In the lab, Hf3Ni2Si3 (Cmcm) shows a = 3.831, b = 9.862, c = 13.003 Å (diffraction, on the paper's own axes). In the lab, unstrained Hf3Ni2Si3 (orthorhombic, Cmcm) shows a density of 9.97 g/cm³ (X-ray density, X-ray diffraction).
Task: estimate the DFT (LDA) result for Hf₃Ni₂Si₃ in Cmcm ((001) plane strained biaxially by +1%).
Answer: lattice constant a 3.821 Å, lattice constant b 9.770 Å, lattice constant c 12.65 Å, density 10.37 g/cm³, mean distance to the nearest neighbour 2.426 Å and shortest distance from Si to its first shell of neighbours 2.258 Å

Q: What does DFT (LDA) give for GeSi₉ in R3m?
A: The lattice constant a is 3.842 Å, the lattice constant c is 47.00 Å, the density is 2.699 g/cm³ and the mean distance to the nearest neighbour is 2.345 Å.

Q: What does DFT-PBEsol give for MgZnO2 in Pmn21?
A: The lattice constant a is 3.269 Å, the lattice constant b is 5.472 Å, the lattice constant c is 5.536 Å, the density is 4.081 g/cm³, the mean distance to the nearest neighbour is 1.948 Å and the shortest distance from O to its first shell of neighbours is 1.946 Å.

Task: estimate the PBE+U result for Cu₂Fe₂O₃ in I4₁/amd.
Answer: lattice constant a 6.091 Å and lattice constant c 10.11 Å

Q: What does DFT-PBE give for ScInN2 in P4/nmm?
A: The lattice constant a is 3.261 Å, the lattice constant c is 9.235 Å, the density is 6.350 g/cm³ and the mean distance to the nearest neighbour is 2.248 Å.

Q: What does DFT-PBEsol give for Pb₄SSe₃ in P4/mmm (-4.5% uniaxial strain parallel to [001])?
A: The lattice constant a is 4.287 Å, the lattice constant c is 11.59 Å, the density is 8.556 g/cm³, the mean distance to the nearest neighbour is 2.882 Å, the shortest distance from Pb to its first shell of neighbours is 2.839 Å and the longest distance from Pb to its first shell of neighbours is 3.032 Å.

Q: What does DFT-PBE give for HfTi3O8 in P2/m (+1.2% biaxial strain in the (001) plane)?
A: The lattice constant a is 4.748 Å, the lattice constant b is 3.085 Å, the lattice constant c is 9.257 Å, the density is 5.513 g/cm³, the mean distance to the nearest neighbour is 1.994 Å and the shortest distance from Ti to its first shell of neighbours is 1.987 Å.

Task: estimate the DFT-PBEsol result for In₃NAs₂ in Imm2 ((001) plane strained biaxially by +1%).
Answer: lattice constant a 4.060 Å, lattice constant b 12.35 Å, lattice constant c 5.576 Å, density 6.040 g/cm³, mean distance to the nearest neighbour 2.330 Å and shortest distance from As to its first shell of neighbours 2.603 Å

Q: What does PBE+D3(BJ) give for Ga₅Te₃S₂ in I4/mmm (pressure: 2 GPa)?
A: The lattice constant a is 3.930 Å, the lattice constant c is 27.87 Å, the density is 6.136 g/cm³, the mean distance to the nearest neighbour is 2.632 Å, the shortest distance from Te to its first shell of neighbours is 2.779 Å and the longest distance from Te to its first shell of neighbours is 2.819 Å.

Q: What does DFT-PBEsol give for In₃Ga in Cmmm (pressure: 3 GPa)?
A: The lattice constant a is 4.464 Å, the lattice constant b is 4.825 Å, the lattice constant c is 8.322 Å, the density is 7.674 g/cm³, the mean distance to the nearest neighbour is 2.994 Å and the shortest distance from In to its first shell of neighbours is 2.934 Å.

Task: estimate the DFT-r2SCAN result for Ta2W2CN3 in Imm2.
Answer: lattice constant a 2.932 Å, lattice constant b 11.44 Å, lattice constant c 5.057 Å, density 15.34 g/cm³, mean distance to the nearest neighbour 2.196 Å and shortest distance from C to its first shell of neighbours 2.182 Å

Task: estimate the DFT-PBE result for Cu₃Ag₃Sn₂ in P4mm (pressure: 5 GPa).
Answer: lattice constant a 3.289 Å, lattice constant c 12.21 Å, density 9.450 g/cm³, mean distance to the nearest neighbour 2.738 Å, shortest distance from Cu to its first shell of neighbours 2.691 Å and longest distance from Cu to its first shell of neighbours 3.289 Å

When unstrained CoSi (P213) is measured, the density is 6.56 g/cm³ (300 K).
Task: estimate the DFT-PBE result for CsCl-type cobalt monosilicide ((111) plane strained biaxially by +1.2%).
Answer: lattice constant a 2.796 Å, density 6.615 g/cm³, mean distance to the nearest neighbour 2.383 Å, shortest distance from Si to its first shell of neighbours 2.383 Å, longest distance from Si to its first shell of neighbours 2.434 Å and strain normal to the (111) plane -1.177 %

Q: What does DFT-PBE give for Sn₂GeSi in C2/m?
A: The lattice constant a is 14.20 Å, the lattice constant b is 4.313 Å, the lattice constant c is 7.598 Å, the density is 4.901 g/cm³, the mean distance to the nearest neighbour is 2.555 Å and the β of the conventional cell is 99.89 °.

Q: What does DFT-PBE give for a 2D slab of NbSSe?
A: The lattice constant a is 3.414 Å, the mean distance to the nearest neighbour is 2.526 Å, the height between the outermost atoms is 3.232 Å, the shortest distance from Nb to its first shell of neighbours is 2.477 Å and the longest distance from Nb to its first shell of neighbours is 2.623 Å.

Q: What does DFT-PBEsol give for Zr₂NiZnAl₂ in C2/m ((001) plane strained biaxially by -3%)?
A: The lattice constant a is 9.600 Å, the lattice constant b is 3.694 Å, the lattice constant c is 5.388 Å, the density is 6.268 g/cm³, the mean distance to the nearest neighbour is 2.517 Å and the shortest distance from Zr to its first shell of neighbours is 2.734 Å.